{"compound": "Cu2CdGeS2Se2", "space_group": "Fmm2", "method": "HSE06", "remark": "without LO-TO splitting", "highest zone-center phonon [cm⁻¹]": 359}
{"compound": "CuInAl3GaO8", "space_group": "R3m", "method": "PET-MAD-S 1.6 (machine-learned potential)", "remark": "without LO-TO splitting", "highest zone-center phonon [cm⁻¹]": 766}
{"compound": "Pt4NbW3", "space_group": "I4/mmm", "method": "PET-MAD-S 1.6 (machine-learned potential)", "remark": "without LO-TO splitting", "highest zone-center phonon [cm⁻¹]": 210}
{"compound": "Ga4Al2P3As3", "space_group": "P-4m2", "method": "r2SCAN+D4", "remark": "without LO-TO splitting", "highest zone-center phonon [cm⁻¹]": 446}
{"compound": "LiLuNiSn", "space_group": "F-43m", "system": "-1% biaxial strain in the (001) plane", "method": "HSE06", "remark": "without LO-TO splitting", "highest zone-center phonon [cm⁻¹]": 388}
{"compound": "MgLa2YN", "space_group": "P4/mmm", "system": "on the lattice of MgLa2InN", "method": "SevenNet-l3i5 (machine-learned potential)", "remark": "without LO-TO splitting", "highest zone-center phonon [cm⁻¹]": 403}
{"compound": "ScPdCdZn", "space_group": "F-43m", "method": "HSE06", "remark": "without LO-TO splitting", "highest zone-center phonon [cm⁻¹]": 227}
{"compound": "MnTiF6", "space_group": "R-3", "system": "on the lattice of MnNiF6", "method": "r2SCAN", "remark": "without LO-TO splitting", "highest zone-center phonon [cm⁻¹]": 612}
{"compound": "Ba4AsSe2Br", "space_group": "P2/m", "method": "PBEsol", "remark": "without LO-TO splitting", "highest zone-center phonon [cm⁻¹]": 139}
{"compound": "V2AlC MAX phase", "space_group": "P63/mmc", "system": "+4.5% uniaxial strain along [1-100], other dimensions held", "method": "r2SCAN", "remark": "without LO-TO splitting", "highest zone-center phonon [cm⁻¹]": 691}
{"compound": "AgCNS", "space_group": "Pnnm", "system": "+1.5% biaxial strain in the (001) plane, other dimensions held", "method": "MACE-MPA-0 (machine-learned potential)", "remark": "without LO-TO splitting", "highest zone-center phonon [cm⁻¹]": 2148, "measured": "unstrained AgCNS (C2/c): highest zone-centre phonon 2150 cm⁻¹ (powder, Raman)"}
{"compound": "InSiTe3", "space_group": "P-31m", "method": "rVV10", "remark": "without LO-TO splitting", "highest zone-center phonon [cm⁻¹]": 455}
{"compound": "TaNbN", "space_group": "P4/nmm", "method": "PBEsol", "remark": "without LO-TO splitting", "highest zone-center phonon [cm⁻¹]": 590}
{"compound": "TaSe2", "space_group": "R-3m", "system": "+3.38% shear strain between [1-100] and [11-20]", "method": "rVV10", "remark": "without LO-TO splitting", "highest zone-center phonon [cm⁻¹]": 250}
{"compound": "L12 Fe3Ge", "method": "PBEsol", "remark": "without LO-TO splitting", "highest zone-center phonon [cm⁻¹]": 287}
{"compound": "HfNb2Pt", "space_group": "P42/mmc", "method": "PET-OMat-S (machine-learned potential)", "remark": "without LO-TO splitting", "highest zone-center phonon [cm⁻¹]": 277}